ordered MnZr0.5Ti0.5O3 in R3, #146; rigid-ion Morse (force field); frequency of the lowest Γ-point optical mode (negative values denote imaginary frequencies): 162.9 cm⁻¹
HfO2, nanosheet; HSE06; computed band-gap energy: 6.55 eV
Cs2NaYCl6 in Fm-3m, at 1 GPa; HSE06@PBE; computed band-gap energy: 6.67 eV
SnSi3 in P-4m2, -1% biaxial strain in the (110) plane; SevenNet-0 (machine-learned potential) (remark: without LO-TO splitting); highest optical phonon frequency at Γ: 419 cm⁻¹
MgZnSc4O8 in F-43m, -2.4% uniaxial strain along [001]; rigid-ion Morse (force field); volume: 11.8 Å³ per atom
TiCo in Pm-3m; rSCAN (remark: not the ground state; doubtful: it includes the strain energy of another functional's geometry); energy relative to the P-6m2 phase: -520.1 meV/atom
ordered Mg0.5Zn0.5O in R-3m, #166, +2% biaxial strain parallel to (0001), zero out-of-plane strain; GLLB-SC; electron effective mass m*: 0.31 m0
TaNbN2 in P3m1; PBE; volume: 13.2 Å³ per atom
MnCuSb in I-4m2, #119; MACE-MPA-0 (machine-learned potential); volume: 19.0 Å³ per atom
half-Heusler ScNiBi in F-43m; WC; volume: 19.6 Å³ per atom
ZrSiO4 in Cmmm, #65; AM05 (remark: doubtful: it includes the strain energy of another functional's geometry); ΔEf: -2.83 eV atom⁻¹ [expt.: ZrSiO4 (I41/amd): formation enthalpy -2024 kJ/mol (298 K, NIST-JANAF thermochemical tables)]
ordered W0.75Mo0.25Te2 in Pm, #6, [001] axis strained uniaxially by +0.75%; PBE; electronic DOS in a window of about ±0.4 eV centered on the Fermi energy: 0.300 states/eV per atom
HfSnSi2O8 in P2/m, #10, Pm atomic arrangement with 67% mixed pairs; LDA (remark: doubtful: it includes the strain energy of another functional's geometry); energy relative to the Pm ordering with 22% unlike pairs: 1.147 meV/atom
CaBrCl in P2/m, #10; PBE; hole conductivity effective mass (directional harmonic mean): 2.123 m0
K2MnF4 in I4/mmm, +1.5% uniaxial strain along [110], other dimensions held; PBEsol+U; magnetic moment: 0.00 Bohr magnetons per atom
Co2S2O9 in Fdd2, #43; r2SCAN; magnetic moment: 0.00 Bohr magnetons per atom